Calculated properties

* rhombohedral Al₄P₂AsSb (R3m, No. 160), +1.5% biaxial strain in the (0001) plane: r2SCAN+D3(BJ) volume 23.4 Å³ per atom
* monoclinic NbAs₂ (C2/m, No. 12), -1.5% biaxial strain in the (100) plane: r²SCAN volume 17.8 Å³ per atom; vs measured: unstrained NbAs2 (C2/m): volume = 18.01 Å³/atom (295 K, diffraction)
* tetragonal CsRbLi₂S₂ (P4mm, No. 99): PBEsol+D4 volume 23.5 Å³ per atom
* ZrSeTe (C2/m), +0.8% uniaxial strain along [100]: r2SCAN+rVV10 volume 28.7 Å³ per atom
* rhombohedral FeNiF₆ (R3̄, No. 148): PET-OMat-S (machine-learned potential) volume 12.4 Å³ per atom
* hexagonal TaRhFe (P6₃/mmc, No. 194): PET-OMat-S (machine-learned potential) volume 14.0 Å³ per atom
* hexagonal BaMgPH (P6₃mc, No. 186), -3% biaxial strain in the (0001) plane: GGA-PBEsol volume 21.5 Å³ per atom
* rhombohedral NbBSe (R3̄m, No. 166), +0.75% uniaxial strain along [1-100]: r2SCAN+D3(BJ) volume 15.0 Å³ per atom
* orthorhombic GeAsSe (Pnna, No. 52): PET-OMat-S+D3(BJ) (machine-learned potential) volume 25.3 Å³ per atom; vs measured: volume = 24.94 Å³/atom (diffraction)
* PdSbAs (Pmn21), -0.8% biaxial strain in the (001) plane: GGA-PBEsol volume 20.6 Å³ per atom
* trigonal BeZn₂Se₂Te (P3m1, No. 156): r²SCAN volume 22.7 Å³ per atom
* HfRh2Ni (P4/mmm): HSE12 volume 14.1 Å³ per atom
* sinoite (Si₂N₂O), -0.8% biaxial strain in the (100) plane: r²SCAN volume 11.7 Å³ per atom; vs measured: unstrained Si2N2O (Cmc21): volume = 11.70 Å³/atom (diffraction)
* monoclinic Ca₂Sn₃O₈ (C2/m, No. 12), +2% uniaxial strain along [010]: optB88-vdW volume 14.5 Å³ per atom
* Sr2Cd2SiGe (P4mm): r²SCAN volume 26.1 Å³ per atom
* In6N5As (P31m): r2SCAN+D3(BJ) volume 17.1 Å³ per atom